Calculated properties

Calculations on Rb3Ho2TmTe6 (rubidium holmium thulium telluride) in C2/m, no. 12 with r2SCAN+rVV10 (remark: 4f levels left out) yield an energy above the hull (EAH) of 0.0 meV/atom and a ρ of 5.83 g/cm^3.
Calculations on ZnP in Pbca with r²SCAN yield a NN P–P separation of 2.19 Å and a shortest Zn–P distance of 2.37 Å.
Calculations on NaTl2InI4 (sodium thallium indium iodide) in P2/m, no. 10 with r2SCAN + SOC yield an energy separation of the spin-split valence bands of 0.00 meV, a spin-splitting parameter α of the valence band of 0.00 eV Å, a spin-orbit-induced spin splitting in the conduction band of 0.00 meV and a spin-splitting strength α in the conduction band of 0.00 eV Å.
With r2SCAN+U, we obtain for CaNi2O4 (calcium nickel oxide) in P-1, no. 2 an elastic constant C24 of 37.7 GPa, an elastic constant C25 of -7.9 GPa, an elastic constant C26 of 31.5 GPa, an elastic constant C34 of 10.2 GPa, an elastic constant C35 of -13.8 GPa and an elastic constant C36 of 5.6 GPa.
With HSE, we obtain for KZnPuO5 (potassium zinc plutonium oxide) in C2/c, no. 15 a calculated bandgap energy of 2.75 eV.
With r²SCAN, we obtain for Cu6TeSe2 in C2/c, no. 15 an average Bader charge of Cu of 0.27 e, an average Bader charge of Te of -0.33 e and an average Bader charge of Se of -0.64 e.
Calculations on Ba8SbP4 in F-43m, no. 216 with r2SCAN+rVV10 (remark: elastically unstable) yield an elastic constant C11 of 19.2 GPa, an elastic constant C12 of 20.7 GPa and an elastic constant C44 of 6.4 GPa.
With r²SCAN, we obtain for BaMgGe in P213 a shortest Mg–Ge distance of 2.69 Å and a shortest Ba–Ge distance of 3.38 Å.
Calculations on ZrGaSn intermetallic in Cmcm, no. 63 with r²SCAN (remark: metallic, and in good metals electrons carry most of the heat) yield a B/G of 1.54, a longitudinal wave speed cL of 4.92 km/s, a shear-wave speed cs of 2.90 km/s, an average acoustic velocity of 3.22 km/s, a Debye characteristic temperature of 349 K and a theoretical minimum κL of 0.79 W/(m·K).
With r2SCAN+U, we obtain for Cs2TlCoF6 (cesium thallium cobalt fluoride) in Immm, no. 71 a paramagnetic Curie temperature θp of -45 K.
With r²SCAN, we obtain for Cs2PbSe2O6 in R-3m, no. 166 a m*_DOS (electrons) of 0.48 m_0, a NC (300 K) of 8.3e+18 per cm³, a spacing of the two lowest CBs of 0.89 eV, a mh of 3.5 m_0, a valence band DOS mass of 10 m_0 and an effective density of states in the valence band at 300 K of 7.9e+20 per cm³.
With r2SCAN+rVV10, we obtain for K4HgAs2 (potassium mercury arsenide) in R-3m, no. 166 an elastic constant C11 of 30.7 GPa, an elastic constant C12 of 10.5 GPa, an elastic constant C13 of 8.3 GPa, an elastic constant C33 of 43.6 GPa, an elastic constant C44 of 4.9 GPa and an elastic constant C14 of -1.0 GPa.
With r2SCAN+U, we obtain for Co2NaAs3O10 in P-1, no. 2 a Co 3d orbital occupancy per atom of 7.2, a Co 3d-band center vs. VBM (occupied states) of -2.32 eV, an As 4s orbital occupancy per atom of 0.5, an As 4s-band center vs. VBM (occupied states) of -9.64 eV, an As 4p orbital occupancy per atom of 1.2 and an As 4p-band center vs. VBM (occupied states) of -5.80 eV.
Calculations on C16H12O11U in P-1 with r2SCAN+rVV10 yield a shortest H–O distance of 0.98 Å, a shortest H–C distance of 1.08 Å, a shortest C–O distance of 1.23 Å, a NN C–C separation of 1.38 Å and a shortest U–O distance of 1.77 Å.
With r²SCAN, we obtain for La2IrPt intermetallic in P21/m, no. 11 a ρλ figure of merit along the worst transport axis of 19.6 ×10⁻¹⁶ Ω m².
With r²SCAN, we obtain for LaPd2Sn2 intermetallic in P4/nmm, no. 129 a DOS(EF) (with SOC) of 0.53 per eV per atom.
With r²SCAN, we obtain for Sc8PSe4S3 in R-3m, no. 166 a shear modulus of 54.6 GPa, an elastic modulus of 137 GPa, a Poisson coefficient of 0.26, a ρ of 4.34 g/cm^3, a bulk modulus under hydrostatic loading of 94.2 GPa and a universal anisotropy of 0.96.
Calculations on LaSbO4 in P21/c, no. 14 with r²SCAN yield an elastic constant C46 of 0.8 GPa.
Calculations on Y2CoNi in Amm2 with r²SCAN yield a magnitude of the Ni quadrupole coupling constant of 9.73 MHz and a highest zero-field quadrupole resonance frequency of the Ni nuclei of 5.48 MHz.
With r²SCAN, we obtain for RhPt9Cu2 intermetallic in P4/mmm, no. 123 a partial DOS of Rh 4d states at EF per eV and Rh atom of 1.27, a partial DOS of Pt 5d states at EF per eV and Pt atom of 0.89 and a partial DOS of Cu 3d states at EF per eV and Cu atom of 0.30.
With r²SCAN, we obtain for YPt5Ge2 (yttrium platinum germanide) in Immm, no. 71 an unscreened plasma energy of the conduction electrons of 3.55 eV, a minimum unscreened ħω_p over polarizations of 3.24 eV, an energy of the lowest plasmon mode of 15.20 eV, a solar absorptance at zero transmittance of 44 %, a light transmittance τv of a 10 nm layer of 22 % and a spectral extent of optical hyperbolicity of 0.00 eV.
Calculations on CH4N6 in P21/c, no. 14 with r2SCAN+rVV10 yield an elastic constant C11 of 27.1 GPa, an elastic constant C12 of 0.7 GPa, an elastic constant C13 of 10.4 GPa, an elastic constant C22 of 56.9 GPa, an elastic constant C23 of 14.4 GPa and an elastic constant C33 of 66.4 GPa.
Calculations on WLaSrBaO6 in P222, no. 16 with r2SCAN+U yield an abs(m_spin) on W (SOC) of 0.41 μB.
Calculations on Ti2FeSb in P21/m with r²SCAN yield a ρλ figure of merit along the worst transport axis of 35.1 ×10⁻¹⁶ Ω m².
With r²SCAN, we obtain for MgCrIr2 in P4/mmm an average spin moment per Cr atom including induced moments of 2.3 μB.
With r²SCAN, we obtain for CoRhIr2 intermetallic in I-4m2, no. 119 an elastic constant C11 of 441 GPa, an elastic constant C12 of 221 GPa, an elastic constant C13 of 216 GPa, an elastic constant C33 of 489 GPa, an elastic constant C44 of 219 GPa and an elastic constant C66 of 192 GPa.
Calculations on TiS2 (titanium sulfide) in P63/mmc, no. 194 with r2SCAN+rVV10 yield a V/N of 21.1 Å³/atom. As measured, TiS2 (C2/m) has a volume of 39.12 Å³/atom (diffraction).
Calculations on NiCu4Zn3 intermetallic in C2/m, no. 12 with r²SCAN yield a ħω_p of 6.59 eV, an rms band velocity at the Fermi level of 8.14 ×10⁵ m/s, a bulk resistivity × electron mean free path of 9.63 ×10⁻¹⁶ Ω m², a lowest Drude plasma frequency of 6.35 eV, a highest plasma frequency ωp in any direction of 6.76 eV and a product of bulk resistivity and mean free path (ρ0λ) along the optimal axis of 9.28 ×10⁻¹⁶ Ω m².
With r2SCAN+rVV10, we obtain for SrPt2Bi2 intermetallic in P21/m, no. 11 a ħω_p of 3.42 eV, an rms band velocity at the Fermi level of 5.18 ×10⁵ m/s, a bulk resistivity × electron mean free path of 23.3 ×10⁻¹⁶ Ω m², a lowest Drude plasma frequency of 2.45 eV, a highest plasma frequency ωp in any direction of 3.99 eV and a product of bulk resistivity and mean free path (ρ0λ) along the optimal axis of 18.1 ×10⁻¹⁶ Ω m².
With r2SCAN+rVV10 shifted to the HSE06 gap, we obtain for CsBrCl in I4/mmm a long-wavelength refractive index of 1.93, an ε_inf of 3.71, a refractive index at a wavelength of 589 nm of 2.10, an optical anisotropy Δn in the long-wavelength limit of 0.879, a birefringence Δn at 589 nm of 1.245 and a direct absorption edge (α = 1 μm⁻¹) of 3.30 eV.
Calculations on MnNiP in P-62m with r²SCAN (remark: metallic, and in good metals electrons carry most of the heat) yield a PBEsol Wiedemann-Franz electronic thermal conductivity κel at 300 K of 14 W/(m·K), a B/G of 1.66, a longitudinal wave speed cL of 6.13 km/s, a shear-wave speed cs of 3.54 km/s, an average acoustic velocity of 3.93 km/s, a Debye characteristic temperature of 514 K and a theoretical minimum κL of 1.4 W/(m·K).
Calculations on CaLaSi3 in Cmcm with r²SCAN yield an absorption cross section per unit volume of a small sphere in water from 400 to 700 nm of 16 μm²/μm³ and an absorption cross section per unit volume of a small sphere in water from 700 to 1350 nm of 7.0 μm²/μm³.